Calculated properties

r2SCAN meta-GGA gives trigonal ordered Ba$_{0.5}$Ca$_{0.5}$AuSb [P-3m1] a lattice constant a of 4.724 Å and a lattice constant c of 8.738 Å. r2SCAN meta-GGA predicts that a neutral O interstitial in Ti2Pt [I4/mmm] (27-atom cell) has a density of states N(E) averaged over approximately E$_F$ ± 0.4 eV of 0.652 states/eV per atom. EAM (force field) predicts that the tetragonal AlNi$_2$Ti$_2$(100) surface [P4/mbm] (thickness t = 13.4 Å) has a γ$_{surf}$ of 1.4 J/m2. HSE06 hybrid DFT predicts that orthorhombic F$_5$Rb$_2$Sb [Cmcm] has a lattice constant a of 6.491 Å, a cell length b of 14.50 Å and a lattice constant c of 6.829 Å. In experiments on Ga2Te5 (I4/m), the smallest direct gap is 1.36 eV (film, optical absorption corrected for scattering). HSE12s predicts that a sheet of Ga2Te5 [Cmc21] (2 layers) has a calculated direct band gap of 1.432 eV. r2SCAN meta-GGA predicts that the neutral Ge vacancy (V$_{Ge}$) in tetragonal GaGeNaO$_4$ [I-4] (cell size N$_{atoms}$ = 35) has a calculated largest eigenvalue gap in the neighborhood of the Fermi level of 1.733 eV and a calculated gap between the highest occupied and lowest unoccupied levels of 1.733 eV. r2SCAN meta-GGA predicts that a Cd dopant on an Al site (Cd$_{Al}$) in tetragonal AlGeY [I4/mmm] (1/10 substitution) has a density of states N(E) averaged over approximately E$_F$ ± 0.4 eV of 0.374 states/eV per atom. HSE06 hybrid DFT gives a neutral Ge interstitial in Ge2Si3 [I-4m2] (50-atom cell) a calculated largest eigenvalue gap in the neighborhood of the Fermi level of 0.848 eV and a calculated gap between the highest occupied and lowest unoccupied levels of 0.000 eV.